First-principles data

Within PBEsol, orthorhombic InGa<sub>3</sub>Sb<sub>4</sub> [Amm2] is found to have a mean atomic volume of 30 Å³ per atom.
orthorhombic YSc<sub>2</sub>AlN<sub>4</sub> [Pmm2] was studied in LAK, where its calculated VBM–CBM gap equals 1.0 eV.
orthorhombic InAlPAs [Pmm2] was studied in PBEsol (remark: without LO-TO splitting), where its ω<sub>max</sub>(Γ) equals 399 cm-1.
tetragonal LiBeP [P4/nmm] (keeping the LiBeAs lattice) was studied in HSE06@PBE, where its calculated smallest valence-to-conduction band gap at the same k-point equals 2.241 eV.
cubic rubidium bromide [Fm-3m] (keeping the RbI lattice) was studied in GW (G₀W₀@LDA), where its calculated VBM–CBM gap equals 6.4 eV. When unstrained RbBr (rocksalt, Fm-3m) is measured, the band gap is 7.4 eV.
ε-iron monosilicide [P2<sub>1</sub>3] was studied in PBE0, where its calculated VBM–CBM gap equals 2.3 eV. As measured, it has a band gap of 0.06 eV (B20 cubic chiral, single crystal, electrical resistivity).
trigonal Mg<sub>6</sub>SeTe<sub>5</sub> [P3m1] was studied in PBEsol (remark: doubtful), where its lattice parameter c equals 22.03 Å.
tetragonal PbFeCr<sub>4</sub>O<sub>8</sub> [I-4m2] was studied in r2SCAN, where its maximum local spin moment equals 3.620 Bohr magnetons.